monoclinic CrS
functional: revPBE+D3
remark: D3 may have made this false
lattice constant a: 3.697 Å
lattice constant b: 5.666 Å
lattice constant c: 6.136 Å
cell angle β: 100.95 degrees

Mg3Al2Si3O12 [Ia-3d]
functional: revPBE
energy of formation: -2.65 eV per atom
measured: formation enthalpy = -6285 kJ/mol (pyrope, 298.15 K)

LuCoC2 [Amm2]
functional: OFR2
longitudinal speed of sound: 5.88 km/s
transverse speed of sound: 3.32 km/s
Debye temperature: 486 K
measured: Debye temperature = 444 K (orthorhombic CeNiC2-type, calorimetric, low temperature specific heat)

BaMnO3 [P63mc], on the r2SCAN+U structure
functional: G0W0 from r2SCAN
calculated band gap: 3.92 eV

D03 Fe3Ga [Fm-3m]
functional: r2SCAN+D3
volume: 12.0 Å³ per atom
measured: Fe3Ga (Pm-3m): volume = 12.45 Å³/atom (diffraction)

CeCoIn5 [P4/mmm]
functional: vdW-DF-cx
spin moment of Ce: 0.69 μB
spin moment of Co: 0.00 μB

Ba4Ru3O10 [Cmce]
functional: r2SCAN+D3
isotropic shear modulus: 50.7 GPa
isotropic Young's modulus: 132 GPa
isotropic Poisson's ratio: 0.304
elastic constant C11: 190 GPa
elastic constant C12: 78.4 GPa
elastic constant C13: 70.8 GPa

NaYTe4O10 [P42/nbc]
functional: DFT (LDA)
calculated band gap: 3.18 eV

CrBr3 [R-3]
functional: r2SCAN0
volume: 28.2 Å³ per atom
measured: volume = 25.74 Å³/atom (diffraction)

MnP-type NiSi [Pnma]
functional: r2SCAN+D4
volume: 11.8 Å³ per atom
measured: volume = 12.09 Å³/atom (diffraction)

CsCeCdSe3 [Cmcm]
functional: revTPSS
volume: 33.8 Å³ per atom
measured: volume = 32.91 Å³/atom (153 K, diffraction)

monoclinic CdSiO3
functional: r2SCAN+D3
energy of formation: -2.39 eV per atom
measured: formation enthalpy = -1189 kJ/mol (monoclinic, 298 K)